Simulation summary

DFT (PBEsol) predicts that CaAlMn2Bi4 (space group Pmm2) (remark: doubtful) has a density of states within about 0.2 eV of the Fermi level of 0.616 states/eV per atom.

revTPSS predicts that ordered Sc0.75In0.25N (space group C2/m) (ε_biax = -1.5% in the (001) plane) has a theoretical smallest direct gap of 0.920 eV.

MACE-MPA-0 (machine-learned potential) predicts that ordered Ba0.5Ca0.5ZrO3 (space group Pmm2) has a volume of 15.1 Å³/atom.

CHGNet 0.3.0 (machine-learned potential) gives ordered In0.125Ga0.5Al0.375Sb (space group R3m) (at 1 GPa) a volume of 29.9 Å³/atom.

r²SCAN+rVV10 gives ordered Sn0.5Si0.5S0.5Se1.5 (space group P3m1) a theoretical band gap of 0.18 eV.

r2SCAN meta-GGA gives příbramite (CuSbSe2) (space group Pnma) (-1.5% biaxial strain in the (001) plane) a hole mass (harmonic mean over directions) of 1.053 m_e, an energy relative to the unstrained cell of 3.153 meV/atom and a mean in-plane stress, positive in tension of -1.324 GPa.

MACE-MPA-0 (machine-learned potential) predicts that La2AgCuSb4 (space group P-4m2) has a volume of 26.2 Å³/atom.

RPBE gives RuCu3 (space group R-3m) a density of states within about 0.2 eV of the Fermi level of 0.760 states/eV per atom and a mean Fermi velocity of 4.335 10⁵ m/s.

DFT (PBEsol) predicts that NiAgIn (space group P3m1) (-2% [1-100] uniaxial strain) has a lattice constant a of 4.381 Å, a lattice constant c of 5.539 Å, a density of 9.980 g/cm³, a mean distance to the nearest neighbour of 2.669 Å, a shortest distance from Ni to its first shell of neighbours of 2.647 Å and a longest distance from Ni to its first shell of neighbours of 3.280 Å.

DFT (PBEsol) gives ZrTaSi2 (space group Pmc21) a density of 8.507 g/cm³, a mean distance to the nearest neighbour of 2.530 Å, a lattice constant a of 3.751 Å, a lattice constant b of 5.120 Å, a lattice constant c of 6.675 Å and a mean distance from the Ta site to its 7 nearest neighbours of 2.692 Å.

DFT (PBEsol) gives NiRu (space group P4/mmm) (on the lattice of NiFe) (remark: without LO-TO splitting) a top optical phonon of 316 cm-1.

HSE06@PBE gives a freestanding sheet of GeSe (biaxial in-plane strain ε = -1%) a theoretical smallest direct gap of 1.141 eV.

DFT (PBE) gives FeCr2S2Se2 (space group C2/m) an energy of formation of -0.51 eV/atom.

PET-OMAD-S+D3(BJ) (machine-learned potential) gives SnF4 (space group I4/mmm) (ε_biax = -1.6% in the (001) plane) an energy relative to the unstrained cell of 6.277 meV/atom and a mean in-plane stress, positive in tension of -5.014 GPa.

HSEsol predicts that InGaAl3As5 (space group R3m) (+1.5% biaxial strain in the (0001) plane, other dimensions held) has a theoretical band gap of 0.89 eV.

DFT (PBE) gives Ge2ZrTiO6 (space group R3m) a mean electron mass of 1.49 m_e.

DFT-LDA gives LiCa2YTi4O12 (space group I4/mmm) (at 4 GPa) a lattice constant a of 5.342 Å, a lattice constant c of 15.09 Å, a density of 4.315 g/cm³, a mean distance to the nearest neighbour of 2.029 Å and a mean distance from the Y site to its 12 nearest neighbours of 2.626 Å.

DFT-LDA predicts that ordered Ta0.5Nb0.5SiC2 (space group P3m1) (ordered, space group P3m1, 20% unlike pairs) (remark: doubtful: it includes the strain energy of another functional's geometry) has an energy relative to the P3m1 order with 40% unlike pairs of -91.26 meV/atom.

DFT (PBE) gives wurtzite ZnO (space group P63mc) (+2% uniaxial strain along [11-20], other dimensions held) a mean distance to the nearest neighbour of 2.016 Å, a shortest distance from Zn to its first shell of neighbours of 2.016 Å and a longest distance from Zn to its first shell of neighbours of 2.024 Å.

PET-OMat-S (machine-learned potential) predicts that rocksalt LuN has an energy of formation of -1.94 eV/atom. As measured, LuN (Fm-3m) has a formation enthalpy of -72.2 kcal/mol, or -1.57 eV/atom (NaCl type).

DFT (PBE) predicts that a freestanding sheet of NbO2 (uniaxially strained by +0.8% along a shortest lattice vector) (remark: doubtful: the cells may differ in a second way, such as a distortion that only some of them made, so their differences needn't come from the stated change) has a density of states within about 0.2 eV of the Fermi level of 0.676 states/eV per atom, an energy relative to the unstrained cell of -0.640 meV/atom and a uniaxial stress, positive in tension of 0.671 N/m.

MACE-MPA-0 (machine-learned potential) gives rocksalt LaS a volume of 25.4 Å³/atom. In the lab, it shows a volume of 24.24 Å³/atom (diffraction).

DFT (PBEsol) gives Cu2AgSn (space group Fm-3m) (remark: without LO-TO splitting) a top optical phonon of 165 cm-1.

DFT (PBE) gives SnGe10Si (space group Pm) (applied [001]–[010] shear of +2.25%) a density of states within about 0.4 eV of the Fermi level of 0.053 states/eV per atom.